Computed values

formula & space group & functional & remark & heat of formation [eV per atom] & experimental value \\
\hline
TiVO$_4$ & Pmma & r2SCAN & - & -2.95 & - \\
TaW$_3$S$_4$Se$_4$ & Cm & rev-vdW-DF2 & doubtful: it includes the strain energy of another functional's geometry & -0.85 & - \\
AlNbC$_2$ & R$\bar{3}$m & vdW-DF-cx & doubtful: it includes the strain energy of another functional's geometry & -0.12 & - \\
α-SnO & P4/nmm & SevenNet-0 (machine-learned potential) & doubtful: it includes the strain energy of another functional's geometry & -1.30 & formation enthalpy -285.8 kJ/mol (298 K, Barin thermochemical tables) \\